HSE06 predicts that SnGeF6 (#149) has a theoretical lowest direct bandgap of 4.68 eV. r2SCAN+rVV10 gives Rb2Sr3Cl8 (#12) a bulk modulus B of 16 GPa. r2SCAN predicts that TiGeSi(1 0 1) surface (#43) has a surface energy of 1.74 J/m^2. r2SCAN+rVV10 gives the (10-1) surface of Nb3W2Si3C (C2/m) a surface energy of 2.45 J/m^2. r2SCAN+U gives zinc iron oxide (#11) a mean atomic volume of 13.2 A^3/atom. Experimentally, ZnFe2O4 (Fd-3m) has a volume of 10.74 Å³/atom (diffraction). r2SCAN gives HgZn3Si4As8(2 1 0) surface (#17) a surface energy of 0.79 J/m^2. r2SCAN predicts that CsCe6O12 (#164) (remark: the magnetic order is undecided) has a highest magnetic moment on any atom of 0.39 Bohr magnetons, a magnetisation μ0M of 0.04 T, a Fermi-level spin polarization magnitude of 96 % and a ferromagnetic stabilization energy relative to the lowest competing magnetic order of 0.0 meV per magnetic atom. r2SCAN+rVV10 gives Sn3Sb2Te3 (Pmn21) a mean atomic volume of 32.0 A^3/atom. r2SCAN predicts that Ba5Ni2Bi(0 0 1) surface (#140) has a surface energy of 0.45 J/m^2. PBEsol predicts that CsLiB2C14 (#38) has a ΔEf of -0.10 eV atom⁻¹. HSE06 predicts that Mg3Sc7N9 (#38) has a theoretical band gap of 0.24 eV. r2SCAN+rVV10 gives Ca2BiRu2O7 (Cmc21) (remark: the magnetic order is undecided) a magnetic moment of 0.00 Bohr magnetons per atom.